| formula | symmetry | system | functional | result | observed |
|---|---|---|---|---|---|
| L12 Fe3Ga | - | - | HSE03 | DOS near EF (about ±0.2 eV) 0.611 states/eV per atom; spin polarisation near the Fermi level -57.08 %; largest on-site spin moment 2.952 μ_B | Fe3Ga (Fm-3m): ordered moment = 2.5 μB (for Fe) |
| SrHfPt | #129 | - | PBEsol | DOS near EF (about ±0.2 eV) 0.866 states/eV per atom; G_VRH 26.25 GPa; E_VRH 68.84 GPa; C11 124.7 GPa; C12 42.62 GPa; C13 41.76 GPa | - |
| MgAuZn2Se4 | #121 | (001) biaxial strain, ε = +1.2% | PBEsol | DOS near EF (about ±0.2 eV) 0.619 states/eV per atom; strain energy per atom 1.032 meV/atom; mean in-plane stress (negative in compression) 0.509 GPa | - |
| β-molybdenum diboride | #166 | - | rSCAN | DOS near EF (about ±0.2 eV) 0.301 states/eV per atom | - |
| ZrAl2Si2 | #164 | - | r2SCAN-L | DOS near EF (about ±0.2 eV) 0.251 states/eV per atom | - |
| LaAuZn2Ga | #44 | - | optB88-vdW | DOS near EF (about ±0.2 eV) 0.615 states/eV per atom | - |
| Mo3C2 | #167 | - | HSE06 | DOS near EF (about ±0.2 eV) 0.579 states/eV per atom | - |
| TiZnIn2 | #123 | fixed ScZnIn2 cell | r2SCAN+rVV10 | DOS near EF (about ±0.2 eV) 0.359 states/eV per atom | - |
| Au3Ag | #25 | P = 1.5 GPa | r2SCAN-L | DOS near EF (about ±0.2 eV) 0.318 states/eV per atom; ⟨vF⟩ 10.99 10⁵ m/s | - |
| CaRu2GeAs | #107 | (100) biaxial strain, ε = -0.5% | HSE06 | DOS near EF (about ±0.2 eV) 0.373 states/eV per atom; strain energy per atom 0.686 meV/atom; mean in-plane stress (negative in compression) -1.201 GPa | - |
| AuCu2Al | #47 | fixed AuCu2Zn cell | r2SCAN | DOS near EF (about ±0.2 eV) 0.282 states/eV per atom; ⟨vF⟩ 10.17 10⁵ m/s; Drude plasma energy ħω_p averaged over directions 8.079 eV; ρ0λ averaged over transport directions 8.454 10⁻¹⁶ Ω m² | - |
| CuSnO2 | #194 | - | LDA | DOS near EF (about ±0.2 eV) 0.956 states/eV per atom; largest on-site spin moment 0.001 μ_B | - |
| SrRhCoP2 | #119 | - | HSE06 | DOS near EF (about ±0.2 eV) 0.326 states/eV per atom; G_VRH 59.38 GPa; E_VRH 149.2 GPa; C11 227.0 GPa; C12 86.81 GPa; C13 57.60 GPa | - |
| VW2N3 | #8 | - | LDA | DOS near EF (about ±0.2 eV) 0.517 states/eV per atom | - |
| ZrWIr6 | #187 | - | HSE06 | DOS near EF (about ±0.2 eV) 0.290 states/eV per atom | - |
| TiMoRuPt | #40 | - | HSEsol+SOC | DOS near EF (about ±0.2 eV) 0.603 states/eV per atom | - |
| Ti2C (dititanium carbide) | #164 | - | HSE06 | DOS near EF (about ±0.2 eV) 0.425 states/eV per atom | - |
| W2MoGeC4 | #156 | - | r2SCAN-L | DOS near EF (about ±0.2 eV) 0.523 states/eV per atom | - |
| WVS3Se | P3m1 | - | SCAN+rVV10 | DOS near EF (about ±0.2 eV) 0.207 states/eV per atom; spin polarisation near the Fermi level -68.06 %; largest on-site spin moment 0.975 μ_B | - |
| AgCuAl | Cc | - | SG4 | DOS near EF (about ±0.2 eV) 0.289 states/eV per atom | - |
| OsOBr2 | #71 | - | vdW-DF3-opt2 | DOS near EF (about ±0.2 eV) 0.231 states/eV per atom; ⟨vF⟩ 7.778 10⁵ m/s | - |
| PdSn2 | Pnnm | - | PBEsol | DOS near EF (about ±0.2 eV) 0.427 states/eV per atom | - |
| Pb2Si3Ge5 | #160 | fixed Sn2Si3Ge5 cell | HSE06 | DOS near EF (about ±0.2 eV) 0.055 states/eV per atom | - |
| Ca3Ag2Cu | #65 | - | WC | DOS near EF (about ±0.2 eV) 0.739 states/eV per atom | - |